crystal & symmetry & functional & volume per atom [Å³ per atom] & measured \\
\hline
Co$_5$Ni$_4$Pt$_4$ & I4/m, tetragonal & r2SCAN & 12.3 & - \\
ScTa$_2$Mn$_9$ & R-3m, rhombohedral & r2SCAN & 14.8 & - \\
Ta$_3$Mo$_2$Rh & Cmmm, orthorhombic & r2SCAN & 16.4 & - \\
C$_4$H$_{16}$In$_2$N$_2$S$_7$Sb$_2$ & C2/c, monoclinic & r2SCAN+rVV10 & 14.2 & volume 14.63 Å³/atom (296 K, diffraction) \\
TiSbS$_4$ & P2/m, monoclinic & r2SCAN+rVV10 & 21.7 & - \\
CsLiMnTe$_2$ & I-4m2, tetragonal & r2SCAN+rVV10 & 31.8 & - \\
NiFeCrO$_4$ & P2$_1$, monoclinic & r2SCAN+U & 10.5 & - \\
Rb$_3$K$_3$Se$_4$S$_2$ & P-62m, hexagonal & r2SCAN+rVV10 & 34.7 & - \\
K$_3$Na$_2$SnAs$_3$ & Cmce, orthorhombic & r2SCAN+rVV10 & 29.1 & volume 29.71 Å³/atom (diffraction) \\
CaCdSi$_2$O$_6$ & P-1, triclinic & r2SCAN & 13.0 & - \\
Tl3CrNp2S6 & C2/m & r2SCAN & 25.4 & - \\
Pd$_6$GaTe & P4/mmm, tetragonal & r2SCAN & 15.7 & - \\
B2 LuZn & Pm-3m & r2SCAN & 20.7 & volume 21.27 Å³/atom (diffraction) \\
Ti$_5$PtSb$_2$ & I4/mcm, tetragonal & r2SCAN & 17.9 & - \\
LaAu$_2$InGa & P4/nmm, tetragonal & r2SCAN & 22.6 & - \\
La$_2$MgSnO$_6$ & R-3, rhombohedral & r2SCAN & 12.9 & - \\
CoRhPt & I4mm, tetragonal & r2SCAN & 13.6 & - \\
MnRhPuO6 & C2/c & r2SCAN+U & 11.4 & - \\
La$_2$Pd$_{12}$P$_7$ & P-3, trigonal & r2SCAN & 16.1 & - \\
Ca$_9$O$_2$F$_{14}$ & P-3, trigonal & r2SCAN & 14.5 & - \\
RbTl2MoBr6 & P21/c & r2SCAN+U+rVV10 & 33.5 & - \\
LaWMoSi2C & Pmmm & r2SCAN & 16.4 & - \\
K$_2$Ag$_2$TiTe$_4$ & C222, orthorhombic & r2SCAN+rVV10 & 32.0 & - \\
Hg2As2O7 & P-1 & r2SCAN & 14.3 & - \\
Ca3Ni8Pd & R-3m & r2SCAN & 14.7 & - \\
Ru$_2$Rh$_3$ & C2/m, monoclinic & r2SCAN & 13.6 & - \\
Ag$_2$NiMn$_2$S$_6$ & C2/m, monoclinic & r2SCAN & 19.8 & - \\
LiCaBO3 & Pbca & r2SCAN & 10.3 & volume 10.30 Å³/atom (diffraction) \\
Sc$_2$VNi$_9$ & P4/mmm, tetragonal & r2SCAN & 11.8 & - \\
AgMo$_6$Br$_{13}$ & P-1, triclinic & r2SCAN+U+rVV10 & 27.1 & volume 26.92 Å³/atom (diffraction) \\
VFe$_3$ & Fm-3m, cubic & r2SCAN & 12.1 & - \\
Pt$_6$CuZn$_3$ & P2$_1$/m, monoclinic & r2SCAN & 14.3 & - \\